Calculated properties

- NbIn (P4/mmm): r2SCAN+rVV10 volume 19.2 Å³/atom
- Ba3TcO6 (C2/m): r²SCAN volume 16.8 Å³/atom
- ZrGe2 (Fddd): r²SCAN volume 18.1 Å³/atom [observed: ZrGe2 (Cmcm): volume = 17.78 Å³/atom (diffraction)]
- FeAg24Sn7 (Imm2): r²SCAN volume 18.5 Å³/atom